{"formula": "NiPt", "sg": "Pmma", "case": "at 9 GPa", "xc": "MS1", "D(E) averaged from about 0.2 eV below to about 0.2 eV above E_F [states/eV per atom]": 0.643, "average band velocity magnitude at E_F [10⁵ m/s]": 3.993, "degree of spin polarisation around E_F [%]": -34.83, "highest spin moment of any atom [μ_B]": 1.097, "experiment": "Ni0.5Pt0.5 (alloy, Fm-3m) at ambient pressure: ordered moment = 0.28 μB (for Ni, magnetic diffuse neutron scattering)"}